## Ta2Nb2V2C5N (space group Pm), +2% biaxial strain in the (001) plane
LDA results
calculated VBM–CBM gap: 0.0 eV

## cubic perovskite LaAlO3, +0.8% biaxial strain in the (001) plane
GW (G0W0 from PBE) results
calculated VBM–CBM gap: 4.7 eV
measured: unstrained LaAlO3 (R-3c): band gap 5.6 eV (single crystal, optical measurement)

## LiIr2Tl (space group P63/mmc), on the lattice of LiCo2Tl
PBEsol results
calculated VBM–CBM gap: 0.0 eV

## In9Al2GaTe3Se9 (space group P31m, trigonal), +2% biaxial strain in the (0001) plane
r2SCAN+D3(BJ)-ATM results
calculated VBM–CBM gap: 0.6 eV

## K2CdSe2O6 (space group R-3m, rhombohedral)
PBEsol results
calculated VBM–CBM gap: 4.1 eV
measured: band gap 4.77 eV (powder, UV-vis diffuse reflectance)

## Ga2Sb2SeS2Te3, sheet
LDA results
calculated VBM–CBM gap: 0.0 eV

## CdSeMoO6, sheet, -3% biaxial strain in its plane
r2SCAN results
calculated VBM–CBM gap: 3.8 eV

## LiZnN (space group F-43m)
GW (G0W0 from PBE) results
calculated VBM–CBM gap: 1.5 eV
measured: band gap 1.98 eV (photoacoustic spectroscopy)